CrZrCN in No. 8; DFT-PBEsol; total magnetic moment per atom 0.00 Bohr magnetons per atom
SrCrB3O7 in No. 67; PBE+U; total magnetic moment per atom 0.25 Bohr magnetons per atom
TaTi3C4 in No. 215; DFT-PBE (remark: doubtful: it includes the strain energy of another functional's geometry); enthalpy of formation -0.24 eV/atom
cubic LaAlO3 in Pm-3m; DFT-PBEsol; volume 10.7 Å3/atom; vs measured: volume 11.11 Å³/atom (diffraction)
PbSrTi2O6 in No. 123; mBJ (remark: doubtful); electron effective mass 0.83 m_e
Ta3W4Ag in No. 6; EAM (force field); modulus of rigidity (Hill average) 95.67 GPa; Hill Young's modulus EH 251.9 GPa; polycrystalline Poisson's ratio ν (Hill average) 0.317; longitudinal sound speed in the polycrystalline material 4.587 km/s; S-wave velocity of the polycrystalline material 2.376 km/s; θD from elastic constants 308.1 K
Ga3PAs2 in No. 9, +0.75% isotropic strain within the (010) plane; GLLB-SC; electron effective mass 0.07 m_e
pyrargyrite Ag3SbS3 in R3c; DFT-PBEsol; mh* (harmonic average over directions) 0.422 m_e
Ga2Al3Sb5 in Imm2, -2.25% biaxial strain in the (100) plane, other dimensions held; rSCAN (remark: doubtful); electron effective mass 0.17 m_e
Ge3Sn3N8 in P-6, -2.4% biaxial strain in the (0001) plane; DFT (LDA); calculated Eg (direct) 0.718 eV
Ni4AlAs3 in No. 187; DFT-r2SCAN; density of states within about 0.4 eV of the Fermi energy 0.491 states/eV per atom
Zr2TiMoS8 in No. 10, -1% axial strain in the [100] direction; rev-vdW-DF2; density of states within about 0.4 eV of the Fermi energy 0.398 states/eV per atom; energy relative to the unstrained structure 0.918 meV per atom; uniaxial tensile stress (negative in compression) -1.381 GPa